LDA gives KLaTi2O6 (P4/mmm) (+1% biaxial strain in the (001) plane) a theoretical band gap of 1.79 eV.

Stillinger-Weber (force field) gives rhombohedral ordered HgSe0.5Te0.5 (R3m) (uniaxially strained by +2% along [0001], zero transverse strain) an energy relative to the unstrained cell of 2.768 meV/atom and a uniaxial stress, positive in tension of 1.423 GPa.

SCAN predicts that tetragonal BiAuCs2I6 (P4/mmm) (remark: doubtful: it includes the strain energy of another functional's geometry) has a formation energy of -0.98 eV per atom.

RPBE predicts that In2GaAlO6 (P-6m2) (on the lattice of Sc2GaAlO6) has an electron effective mass of 0.27 electron masses.

PET-OMat-S (machine-learned potential) gives tetragonal SnSi2Ge3 (I-4m2) ((001) in-plane biaxial strain of +0.75%) a lowest optical phonon at the zone centre (negative if imaginary) of 62.40 cm⁻¹.

r2SCAN predicts that cubic KF (Fm-3m) (remark: doubtful) has a hole mass (harmonic mean over directions) of 2.894 m_e.

PBE predicts that orthorhombic ordered In0.5Al0.25Ga0.25P0.75As0.25 (Pmm2) has a lattice constant a of 4.089 Å, a lattice constant b of 8.155 Å, a lattice constant c of 5.802 Å, a density of 4.241 g/cm³, a mean distance to the nearest neighbour of 2.459 Å and a shortest distance from In to its first shell of neighbours of 2.554 Å.

PET-MAD-S 1.6 (machine-learned potential) predicts that orthorhombic tridymite (SiO2) (C2221) (ε_[100] = +1.5%, uniaxial) has an energy relative to the unstrained cell of 0.492 meV/atom and a uniaxial stress, positive in tension of 0.726 GPa.

PBE gives trigonal Ni2Pt2CoSi4 (P3m1) (ε_[0001] = -0.5%, uniaxial) a density of states within about 0.2 eV of the Fermi level of 0.490 states/eV per atom, an energy relative to the unstrained cell of 0.173 meV/atom and a uniaxial stress, positive in tension of -0.612 GPa.

LDA gives Ru2CoNiSi8 (C2/m) (+1% biaxial strain in the (001) plane) a density of states within about 0.4 eV of the Fermi level of 0.244 states/eV per atom.

HSE06@PBE predicts that rhombohedral ordered RbO3I0.5Br0.5 (R3m) ((10-10) in-plane biaxial strain of +1%) has a theoretical smallest direct gap of 4.667 eV.

r²SCAN+rVV10 gives trigonal Sn2NbS6 (P-3m1) (at 4 GPa) a volume of 20.0 Å³ per atom.

LDA gives trigonal AlGaNSb (P3m1) a volume of 17.8 Å³ per atom.

WC gives AuAg2Sn3 (Cmmm) a volume of 21.3 Å³ per atom.

PBEsol predicts that hexagonal Sr2KAsBr2 (P-6m2) has an elastic Debye temperature of 197.3 K.

r²SCAN+D4 predicts that rhombohedral AgLuH2F2 (R3m) has an electron effective mass of 0.58 electron masses.

EAM (force field) gives orthorhombic AuCoMg (Amm2) (at 2.5 GPa) (remark: doubtful: it relaxed to a cell whose proportions differ from the given one's by over 8%) a volume of 15.9 Å³ per atom.

r2SCAN gives HfZrO4 (R-3m) a theoretical band gap of 3.98 eV.

PBEsol predicts that tetragonal ordered Si0.5Sn0.25Ge0.25 (P-4m2) has a bulk modulus of 69 GPa.

PBEsol gives Ga3AlP3As (Cm) (-1.5% uniaxial strain along [010]) a theoretical band gap of 1.17 eV.

r2SCAN predicts that hexagonal ThNa2F6 (P-62m) has an elastic Debye temperature of 301.8 K.

PBE gives a sheet of Pt2SSe3 (remark: doubtful) an electron affinity of 4.21 eV.

HSE06 predicts that trigonal TiSiC2 (P3m1) has a theoretical band gap of 1.68 eV.

PBE+D3(BJ) gives hexagonal ordered W0.5Mo0.5SeTe (P-6m2) (ε_biax = -2.25% in the (0001) plane, all other strains zero) a lowest optical phonon at the zone centre (negative if imaginary) of 33.78 cm⁻¹.

rigid-ion Morse (force field) predicts that orthorhombic TiGeO4 (Cmmm) ((100) in-plane biaxial strain of -1%) has a volume of 9.8 Å³ per atom.

HSE06@PBE predicts that β-TaNO (P21/c) (+3% uniaxial strain along [100], other dimensions held) has a theoretical band gap of 3.38 eV. Experimentally, unstrained TaNO (P21/c) has a band gap of 2.4 eV.

PBE gives rhombohedral LaAuTe2 (R-3m) a density of 7.925 g/cm³, a mean distance to the nearest neighbour of 3.119 Å, a lattice constant a of 4.654 Å, a lattice constant c of 19.81 Å and a mean distance from the Au site to its 6 nearest neighbours of 3.082 Å.

r²SCAN+D4 predicts that γ-InSe (R3m) has a theoretical band gap of 0.70 eV. In the lab, it shows a band gap of 1.26 eV (300 K, Photoluminescence).

SCAN gives tetragonal PbZrSr2O6 (P4mm) an electron effective mass of 0.26 electron masses.

PET-OMAD-S (machine-learned potential) predicts that monoclinic Cu3AuSb4 (P2/m) (remark: without LO-TO splitting) has a highest zone-center phonon of 223 cm⁻¹.

PET-OMat-S (machine-learned potential) predicts that tetragonal CoSrCO2 (P4/mmm) (remark: without LO-TO splitting) has a highest zone-center phonon of 437 cm⁻¹.

WC gives a two-dimensional structure of TaSe2 a density of states within about 0.2 eV of the Fermi level of 0.798 states/eV per atom.